DFT results

Formula  Symmetry  Case  Functional  Remark  Result  expt.
SnAg2Au2  C2/c, monoclinic  -  TASK  -  near-Fermi-level density of states (DOS, window half-width ≈ 0.2 eV) 0.253 states/eV per atom  -
Cu3CaSi2  P6/mmm, hexagonal  -  r²SCAN  -  near-Fermi-level density of states (DOS, window half-width ≈ 0.2 eV) 0.344 states/eV per atom; isotropic shear modulus μ (Hill approximation) 54.33 GPa; Young's modulus (Voigt–Reuss–Hill average) 138.6 GPa; elastic stiffness constant C11 156.8 GPa; elastic stiffness constant C12 68.22 GPa; elastic stiffness constant C13 60.03 GPa  -
TaGe  F-43m, cubic  -  MVS  -  near-Fermi-level density of states (DOS, window half-width ≈ 0.2 eV) 0.601 states/eV per atom; mean Fermi speed 4.799 10⁵ m/s  -
CuAu-type IrNb  -  -2.4% equibiaxial strain in (100), other strain components zero  PBEsol  -  near-Fermi-level density of states (DOS, window half-width ≈ 0.2 eV) 0.745 states/eV per atom; mean Fermi speed 6.623 10⁵ m/s; strain energy per atom 42.20 meV/atom; ⟨σ∥⟩ (tension positive) -18.73 GPa  -
B2 AuTi  -  at 7.5 GPa  r²SCAN  -  near-Fermi-level density of states (DOS, window half-width ≈ 0.2 eV) 0.761 states/eV per atom; mean Fermi speed 3.622 10⁵ m/s; spin polarisation near the Fermi level 18.85 %; largest on-site spin moment 0.804 μB  AuTi (orthorhombic Pmma) at ambient pressure: ordered moment 0.15 μB (for Ti, neutron diffraction)
Al5W2Ti  P4/mmm, tetragonal  +0.5% [110] uniaxial strain  optB88-vdW  -  near-Fermi-level density of states (DOS, window half-width ≈ 0.2 eV) 0.637 states/eV per atom  -
La6Pt2Au  P-31m  -  LDA (VWN)  -  near-Fermi-level density of states (DOS, window half-width ≈ 0.2 eV) 1.506 states/eV per atom  -
CuTiSiP  P4/nmm, tetragonal  using the ZrCuSiP cell parameters  r²SCAN  -  near-Fermi-level density of states (DOS, window half-width ≈ 0.2 eV) 0.244 states/eV per atom  -
La2Zn3In5  C2  -  r²SCAN  -  near-Fermi-level density of states (DOS, window half-width ≈ 0.2 eV) 0.242 states/eV per atom  -
Mg2In6N  Fm-3m  -  PBEsol  doubtful  near-Fermi-level density of states (DOS, window half-width ≈ 0.2 eV) 0.328 states/eV per atom  -
Ga2V5C3  R-3m, rhombohedral  -  SG4  -  near-Fermi-level density of states (DOS, window half-width ≈ 0.2 eV) 0.513 states/eV per atom  -
MoCr4V2Ta  Pmmm, orthorhombic  -  N12  -  near-Fermi-level density of states (DOS, window half-width ≈ 0.2 eV) 0.687 states/eV per atom  -
Ta7Nb3  C2/m, monoclinic  -  PBEsol  -  near-Fermi-level density of states (DOS, window half-width ≈ 0.2 eV) 1.344 states/eV per atom  -
SnHg2S2Te  P3m1, trigonal  -  SCAN  -  near-Fermi-level density of states (DOS, window half-width ≈ 0.2 eV) 0.258 states/eV per atom  -
Al4CoRh2Ru  R-3m, rhombohedral  -  LDA  -  near-Fermi-level density of states (DOS, window half-width ≈ 0.2 eV) 0.196 states/eV per atom  -
TiNi5As  P4/mmm  -  r²SCAN  -  near-Fermi-level density of states (DOS, window half-width ≈ 0.2 eV) 0.444 states/eV per atom  -